First-principles data

We ran r²SCAN+rVV10 on YCr2AlO6 in R3 (R3 order with 100% unlike pairs) and found that its volume is 10.3 Å³ per atom.
We ran r²SCAN+rVV10 on C10H6Se2 in P-1 (pressure: 0.5 GPa) and found that its volume is 11.1 Å³ per atom. Experimentally, C10H6Se2 (P-1) at ambient pressure has a volume of 12.25 Å³/atom (298 K, diffraction).
When Be4FeSn in F-43m is calculated with B1WC, the volume is 9.7 Å³ per atom.
We ran DFT (LDA) on the Co-Ni-Al compound CoNi3Al2 in Pmmm (ferromagnetic alignment) and found that its volume is 10.9 Å³ per atom.
When TiAlMo12 in P2/m (at 12 GPa) is calculated with DFT-PBEsol, the volume is 14.6 Å³ per atom.
We ran DFT (r2SCAN) on Mg2Si2SbPAs2 in P1 and found that its volume is 24.2 Å³ per atom.
When the Rh-Au compound Rh3Au in Cmmm is calculated with DFT (r2SCAN), the volume is 14.7 Å³ per atom.
When the Sc-Ru-Zn compound ScRuZn5 in P4/mmm ((001) biaxial strain, ε = +2.4%) is calculated with DFT (r2SCAN), the volume is 16.8 Å³ per atom.
We ran DFT-PBEsol on the Cr-Al compound CrAl4 in I4/m and found that its volume is 14.3 Å³ per atom.
When GaAlNP in Pmn21 is calculated with r²SCAN+D3(BJ), the volume is 15.1 Å³ per atom.
We ran DFT-PBEsol on the Ni-Ga compound Ni7Ga in I4/mmm and found that its volume is 10.7 Å³ per atom.
We ran DFT-PBEsol on the Mn-Co-Ni compound Mn3Co2Ni7 in Pmmm and found that its volume is 10.6 Å³ per atom.